| crystal | space group | functional | volume [Å³ per atom] | observed |
|---|---|---|---|---|
| pyrite-type N2Sn | - | r2SCAN | 11 | - |
| BaGe3Pt | #107 | PBEsol | 21 | volume 21.31 Å³/atom (293 K, diffraction) |